Computed values

crystal; symmetry; method; result; lab value
SrAu4In4; P4/nbm; r2SCAN; "density 9.95 g/cm³; energy above competing phases 71 meV/atom; cohesive energy 3.21 eV/atom; states at Fermi level 0.28 per eV per atom"; -
PbSiO3; P2_12_12_1; r2SCAN; magnetic moment 0.0 μB/atom; -
Li2YScSe4; R-3m; HSE06; volume 22 Å³/atom; -
LiAlSi2O6; C2; HSE06; calculated band gap 6.9 eV; -
K2BaSnTe4; I-42m; HSE06; calculated least direct gap 1.56 eV; -
HfTiO4; I4_1/a; DD-r2SCANH with spin-orbit coupling; excess of the least direct gap over the band gap by DD-r2SCANH 0.16 eV; -
Ca4FeO5; R-3m; r2SCAN+rVV10; formation energy -2.9 eV/atom; -
CuAl2O4; I4_1/amd; r2SCAN; "largest atomic moment 0.69 μB; magnetisation 0.00 T; lead of parallel spins over the best other order -4 meV per magnetic atom"; -
NaHoO2; R-3m; PBEsol; volume 13 Å³/atom; -
HgSe; P4_2/n; r2SCAN+rVV10; volume 30 Å³/atom; HgSe (F-43m): volume = 28.07 Å³/atom (diffraction)
K2HP3O9; P1; DD-r2SCANH; excess of the least direct gap over the band gap by DD-r2SCANH 0.00 eV; -
PbB2O3F2; P3; r2SCAN+rVV10; volume 10 Å³/atom; -